Experiment gives BaSO4 (Pnma) a volume of 14.44 Å³/atom (293 K, diffraction) and a formation enthalpy of -1473.2 kJ/mol, or -2.5448 eV/atom (298 K). We ran DFT-LDA on barium sulfate [P6_222, #180] (compare: structure) and found that its LDA equilibrium volume is 18.37 Å^3/atom and its LDA-calculated formation enthalpy ΔH_f at 0 K is -2.545 eV/atom.
When Ba5TeS4 [R-3m, #166] (compare: mixture) is calculated with DFT-LDA, the LDA equilibrium volume is 32.56 Å^3/atom and the LDA-calculated formation enthalpy ΔH_f at 0 K is -2.100 eV/atom.
When Th2TcCo3 [C2/m, #12] (compare: mixture) is calculated with DFT-LDA, the LDA equilibrium volume is 15.68 Å^3/atom, the LDA-calculated formation enthalpy ΔH_f at 0 K is -0.185 eV/atom and the largest atomic magnetic moment in the local density approximation is 0.18 μB.
In experiments on YH2 (Fm-3m), the volume is 11.71 Å³/atom (diffraction) and the formation enthalpy is -226 kJ/mol (from hydrogen-saturated metal and H2 gas, van't Hoff plot). When delta-yttrium dihydride (compare: elements) is calculated with DFT-LDA, the LDA equilibrium volume is 11.15 Å^3/atom and the LDA-calculated formation enthalpy ΔH_f at 0 K is -0.893 eV/atom.
When ZrNb2Fe4Co [R3m] (compare: mixture) is calculated with DFT-LDA, the LDA equilibrium volume is 12.74 Å^3/atom, the LDA-calculated formation enthalpy ΔH_f at 0 K is -0.167 eV/atom and the largest atomic magnetic moment in the local density approximation is 0.81 μB.
We ran DFT-LDA on B5C2N5 [P3m1, #156] (compare: mixture) and found that its LDA equilibrium volume is 5.72 Å^3/atom and its LDA-calculated formation enthalpy ΔH_f at 0 K is -1.231 eV/atom.
When LaCo4B [P6/mmm, #191] (compare: mixture) is calculated with DFT-LDA, the LDA equilibrium volume is 12.03 Å^3/atom, the LDA-calculated formation enthalpy ΔH_f at 0 K is -0.243 eV/atom and the largest atomic magnetic moment in the local density approximation is 1.46 μB.
When NaAl(CO3)2 [R-3, #148] (compare: mixture) is calculated with DFT-LDA, the LDA equilibrium volume is 9.26 Å^3/atom and the LDA-calculated formation enthalpy ΔH_f at 0 K is -2.246 eV/atom.